First-principles data

crystal, symmetry, system, theory, remark, E_vac − E_VBM [eV], experiment
GaAlN2 (gallium aluminum nitride), Cm, "(010) surface plane, d_slab = 6.3 Å", HSE06@PBE, -, 6.8, -
magnesium peroxide(11-20) surface, R-3m, d_slab = 7.9 Å, GGA-PBEsol, -, 4.5, -
defect stannite zinc indium selenide(101) surface, -, d_slab = 5.2 Å, PBE+D3(BJ), -, 6.2, -
Zn2SSe, R3m, "(11-20) surface, 5.8 Å film", GGA-PBEsol, -, 5.8, -
MnBi2Te4 (manganese bismuth telluride), R-3m, "2D slab, 1 layer thick", PBE+D3(BJ), -, 4.7, -
MgZnSe2 (magnesium zinc selenide), P3m1, "(11-20) surface plane, d_slab = 6.1 Å", HSE06@PBE, -, 6.6, -
InGa2N3, Cmc21, "(100) surface, 5.0 Å film", HSE06@PBE, -, 6.8, -
sodium bismuth sulfide(11-20) surface, R-3m, d_slab = 4.0 Å, LDA, -, 4.9, -
GeSnI4, -, 2D slab, LDA, -, 6.1, -
SnMgO2 (tin magnesium oxide), -, 2D slab, r²SCAN, doubtful, 5.8, -
indium monosulfide, P-6m2, "2D slab, 4-layer stack", HSE06+D3(BJ), -, 6.3, -
In2SeS, R3m, "2D slab, 2-layer stack", BLYP+D3, doubtful, 5.6, -
Cd2HgS2Se(11-20) surface, P3m1, d_slab = 6.4 Å, HSE06@PBE, -, 6.3, -
SnGeS2Se2, Pm, "sheet, 1 layer", PBE+D3(BJ), doubtful, 6.1, -
NaSbTe2(11-20) surface, P3m1, d_slab = 7.8 Å, HSE06@PBE, "doubtful: the cells may differ in a second way, such as a distortion that only some of them made, so their differences needn't come from the stated change", 5.4, -
Sb3N5(001) surface, Cmcm, d_slab = 15.6 Å, GGA-PBEsol, -, 5.8, -
SrLi4CTe, R3m, "(11-20) surface, 6.4 Å film", HSE06, "doubtful: the cells may differ in a second way, such as a distortion that only some of them made, so their differences needn't come from the stated change", 3.1, -
Pb2CdS2Se(10-10) surface, P-3m1, d_slab = 3.6 Å, PW91, -, 4.5, -
wurtzite magnesium telluride(10-10) surface, -, d_slab = 12.0 Å, GGA-PBE, -, 5.8, -
delafossite copper indium oxide(11-20) surface, -, d_slab = 6.7 Å, LDA+U, -, 5.4, -
CuAl2SiN4(11-20) surface, P-6m2, d_slab = 6.3 Å, GGA-PBEsol, -, 5.2, -
corundum-type indium oxide(0001) surface, R-3c, d_slab = 4.8 Å, HSE06@PBE, -, 6.8, In2O3 (Ia-3): ionisation energy = 8.15 eV
AlBN2, -, 2D slab, GGA-PBEsol, -, 5.4, -
aluminum arsenide(110) surface, -, d_slab = 10.0 Å, r²SCAN+D3(BJ), -, 5.6, AlAs (F-43m): ionisation energy = 6 eV
K2PtH4 (potassium platinum hydride), I4/mmm, "(100) surface plane, d_slab = 11.3 Å", GGA-PBE, -, 4.6, -
cubic BAs, F-43m, "(110) surface, 20.4 Å film", PBEsol+D3(BJ), -, 5.1, -
thallium chloride(001) surface, Fm-3m, d_slab = 9.8 Å, PBE0@PBE, -, 6.7, -
antimony trisulfide, P-3m1, "2D slab, 1 layer thick", HSE06@PBE, -, 6.1, -
BiInSb2Te6, Cm, "2D slab, 2-layer stack", LDA, doubtful, 5.3, -
tungstenite (tungsten disulfide), P63/mmc, "2D slab, 4-layer stack", LDA, -, 5.4, "WS2 (R3m): ionisation energy = 5.74 eV (film, 1 layer)"
sodium lanthanum oxide(110) surface, I41/amd, d_slab = 5.1 Å, PBE+D3, -, 2.9, -
BiCuSeO(100) surface, P4/nmm, d_slab = 4.0 Å, RPBE, -, 3.8, -